Simulation summary

formula & space group & case & method & result & measured \\
\hline
InAlN2 (indium aluminum nitride) & R-3m, rhombohedral & - & PET-OMAD-S+D3(BJ) (machine-learned potential) & mean lattice thermal conductivity at 300 K 15.21 W/(m K); lattice thermal conductivity across the c axis at 300 K 15.61 W/(m K); lattice thermal conductivity along the c axis at 300 K 14.42 W/(m K); mean lattice thermal conductivity at 300 K with a single isotope of each element 15.23 W/(m K) & - \\
Sc3SiC & Pm-3m & - & r2SCAN & density of states within about 0.4 eV of the Fermi level 0.424 states/eV per atom & - \\
Co-Fe compound Co2Fe & C2/c, monoclinic & +2.4% strain along [010], no Poisson relaxation & r2SCAN & magnetic moment 2.07 μB per atom & - \\
half-Heusler BiNiSc & - & - & PBEsol & density 8.855 g/cm³; mean distance to the nearest neighbour 2.670 Å; lattice constant a 6.167 Å; mean distance from the Sc site to its 4 nearest neighbours 2.670 Å & a = 6.182 Å (powder XRD) \\
Ti-Rh-Pt compound Ti3Rh2Pt & P4/mmm, tetragonal & - & rev-vdW-DF2 & volume 14.9 Å³ per atom & - \\
Y-Ni-Zn compound Y2NiZn & Fm-3m, cubic & - & PET-OMat-S (machine-learned potential) & shear modulus (Hill average) 26.52 GPa; Young's modulus (Hill average) 70.92 GPa; elastic constant C11 111.1 GPa; elastic constant C12 53.48 GPa; elastic constant C44 25.10 GPa; Poisson's ratio (Hill average) 0.337 & - \\
In2Al5As4Bi3 & R3m, rhombohedral & - & r2SCAN & lowest optical phonon at the zone centre (negative if imaginary) 18.22 cm⁻¹ & - \\
K3RbCs2At6 & Cm, monoclinic & - & HSE06 & energy of mixing from CsK2At3 and CsRb2At3 in the P-3m1 structure 0.904 meV/atom & - \\